Computed values

Task: estimate the r²SCAN result for nitrate of potash phase II.
Answer: mean atomic volume 16 Å³/atom
In experiments on it, the volume is 15.96 Å³/atom (298 K, diffraction).

Task: estimate the r²SCAN result for CsMnH3 (P63/mmc).
Answer: site magnetic moment (max.) 3.56 μB, saturation magnetization 0.00 T and ferromagnetic stabilization energy relative to the lowest competing magnetic order -64 meV per magnetic atom

Q: What does r²SCAN give for the (10-10) face of Li5Ag4Sb3 (lithium silver antimonide) (P31m, No. 157)?
A: The surface formation energy is 0.5 J/m^2.

Task: estimate the r²SCAN result for B20 cobalt monosilicide(100) (P213, No. 198) (without spin polarization).
Answer: workfunction 4.6 eV
In the lab, CoSi (P213) shows a work function of 4.87 eV (polycrystal).

Q: What does r2SCAN+rVV10 give for Pt3Zn2Te (platinum zinc telluride) (I4/mmm, No. 139)?
A: The E_f is -0.5 eV per atom.

Task: estimate the r²SCAN result for Al3CrZr24N32 (aluminum chromium zirconium nitride) (I4/mmm, No. 139).
Answer: E_f -1.8 eV per atom

Task: estimate the r²SCAN result for tin(IV) oxide (C2/m, No. 12).
Answer: elastic shear modulus 74 GPa and Young's modulus of elasticity 195 GPa
When SnO2 (P42/mnm) is measured, the shear modulus is 98 GPa (polycrystal, 293 K) and the Young's modulus is 262 GPa (single crystal, Voigt-Reuss-Hill average of ultrasonic elastic constants).

Q: What does r²SCAN give for RbCu3Sc2Te5 (Cmcm)?
A: The calculated band gap Eg is 0.6 eV.

Task: estimate the HSE06, on the structure from r2SCAN+U result for CoSnTa2O8 (cobalt tin tantalum oxide) (C2/c, No. 15).
Answer: electronic dielectric constant 4.40

Q: What does r2SCAN+rVV10 give for ordered AgIn0.5Ga0.5Te2 (I-4, No. 82) (temperature: 300)?
A: The lattice contribution to the c-axis thermal conductivity at room temperature from Boltzmann transport theory at the r2SCAN level is 1.46 W/(m K).

Task: estimate the r2SCAN+rVV10 result for Li3TaTe4 (lithium tantalum telluride) (P-43m, No. 215).
Answer: E_f -0.7 eV per atom

Q: What does r2SCAN+U give for Nb2VO3 (niobium vanadium oxide) (P4/mmm, No. 123)?
A: The elastic shear modulus is 135 GPa and the Young's modulus of elasticity is 341 GPa.

Q: What does AMSET without the carriers' screening of phonons (r2SCAN's bands fitted to HSE06's, with spin-orbit coupling) give for lead monotelluride (P63/mmc, No. 194) (temperature: 300, bands: hse06, carriers: holes, doping: 19)?
A: The hole mobility at room temperature (AMSET) is 1360 cm2/V·s, the second-best-axis μp at room temperature computed with AMSET is 1889 cm2/V·s, the fraction of hole scattering due to polar phonons in the pure crystal at room temperature is 99 %, the polar optical phonon scattering rate of holes in the pure crystal at room temperature is 22.3 per ps, the AMSET carrier mobility at a p-type doping level of 10¹⁹ cm⁻³ and T = 300 K is 295 cm2/V·s and the electrical conductivity σ computed with AMSET for 10¹⁹ cm⁻³ hole doping at room temperature is 473 S/cm.
In experiments on PbTe (fcc, Fm-3m), the hole mobility is 750 cm²/(V s) (300 K).

Task: estimate the r²SCAN result for ReGa2Ge (P42/mnm).
Answer: elastic shear modulus 71 GPa and Young's modulus of elasticity 182 GPa

Q: What does r2SCAN+rVV10 give for Ba2AuP (barium gold phosphide) (I41/amd, No. 141)?
A: The maximum directional lattice thermal conductivity at room temperature from the Boltzmann transport equation with r2SCAN is 1.93 W/(m K).

Task: estimate the r²SCAN result for TiPd5Hg2 (P4/mmm).
Answer: elastic shear modulus 55 GPa and Young's modulus of elasticity 148 GPa

Task: estimate the r²SCAN result for alpha-ThSi2-type lanthanum disilicide(105).
Answer: workfunction 3.6 eV

Q: What does r2SCAN's bands fitted to HSE06's (with spin-orbit coupling) give for magnesium telluride (R-3m, No. 166) (temperature: 900, bands: hse06, carriers: electrons, doping: 19)?
A: The Eg of the adopted band structure in HSE06 with spin-orbit interaction is 1.59 eV.

Task: estimate the r2SCAN+rVV10 result for ordered Mg0.25Cd0.75Sb2(100) (C222, No. 21).
Answer: surface formation energy 0.5 J/m^2

Task: estimate the r²SCAN result for SrTc2Ge2 (strontium technetium germanide) (Imma, No. 74).
Answer: mean atomic volume 20 Å³/atom

Task: estimate the r²SCAN result for TiCoRuAl (F-43m).
Answer: E_f -0.7 eV per atom

Task: estimate the r²SCAN result for intermetallic Na4CdTl3(100) (P-4m2, No. 115).
Answer: surface formation energy 0.4 J/m^2

Q: What does G0W0@r2SCAN give for B3 F5 O2 (P21/c, No. 14)?
A: The calculated spin-orbit-corrected G0W0 minimum direct gap is 13.38 eV and the calculated energy of the minimum direct gap above Eg in G₀W₀ with SO coupling is 0.00 eV.

Q: What does r²SCAN give for InNbO3 (indium niobium oxide) (R3m, No. 160)?
A: The E_f is -2.2 eV per atom.

Q: What does r²SCAN give for AlIr2O6 (aluminum iridium oxide) (Pnnm, No. 58) (remark: the magnetic order is undecided)?
A: The site magnetic moment (max.) is 0.24 μB, the saturation magnetization is 0.00 T, the absolute DOS spin polarization at EF is 0.00 % and the ferromagnetic stabilization energy relative to the lowest competing magnetic order is -2 meV per magnetic atom.

Task: estimate the r2SCAN+rVV10 result for K5Na2Ca2Te3 (potassium sodium calcium telluride) (P-3m1, No. 164).
Answer: crystal density 2.01 g/cm³, formation energy ΔEcp relative to the most competing phases 94 meV atom⁻¹ and energy of cohesion 2.42 eV per atom

Task: estimate the DD-r2SCANH with spin-orbit coupling result for Ag4CuI5 (silver copper iodide) (C2/m, No. 12).
Answer: Eg^dir − Eg (DD-r2SCANH) 0.00 eV

Q: What does r²SCAN give for the (40-1) surface of In3Se2S2 (C2/m)?
A: The surface formation energy is 0.2 J/m^2.

Task: estimate the r²SCAN result for gadolinium stannate (Fd-3m, No. 227).
Answer: net magnetization 0.0 Bohr magnetons per atom

Q: What does r2SCAN+rVV10 give for beryllium telluride(21-30) (P63mc, No. 186)?
A: The surface formation energy is 0.6 J/m^2.

Q: What does r2SCAN+rVV10 give for wurtzite aluminium nitride (P63mc, No. 186)?
A: The E_f is -1.7 eV per atom.
Measurements on it find a formation enthalpy of -318.4 kJ/mol (wurtzite, 300 K).

Task: estimate the r²SCAN result for sulvanite-type copper vanadium telluride (P-43m, No. 215) (temperature: 300, carriers: electrons, doping: 19).
Answer: AMSET n-type PF_best/PF_worst at room temperature and the optimal doping for the best axis 1.0, ZT at optimal n-type doping (T = 300 K, assumed κL) 0.82, deformation potential constant E1 for electrons 1.2 eV and electronic contribution to the dielectric constant as entered in AMSET 10.7